At the SevenNet-0 (machine-learned potential) level, ordered Mg0.5Zn0.5Se (space group P3m1) shows an elastic constant C44 of 16.93 GPa.
At the SevenNet-0 (machine-learned potential) level, In6P5As (space group P3m1) shows an elastic constant C44 of 25.86 GPa.
According to PBEsol, CuAu-ordered Ga2AsSb (space group P-4m2) (remark: doubtful) has an elastic constant C44 of 42.34 GPa, a Poisson's ratio (Hill average) of 0.270, a Vickers hardness (empirical estimate) of 4.849 GPa, a longitudinal speed of sound in a polycrystal of 4.324 km/s, a transverse speed of sound in a polycrystal of 2.426 km/s and an elastic Debye temperature of 272.8 K.
At the rev-vdW-DF2 level, B2 NiAl (space group Pm-3m) shows an elastic constant C44 of 118.9 GPa, a Poisson's ratio (Hill average) of 0.306, a longitudinal speed of sound in a polycrystal of 6.617 km/s, a transverse speed of sound in a polycrystal of 3.500 km/s and an elastic Debye temperature of 509.9 K. When it is measured, the C44 is 116.8 GPa (single crystal) and the Poisson's ratio is 0.313 (polycrystal, 295 K).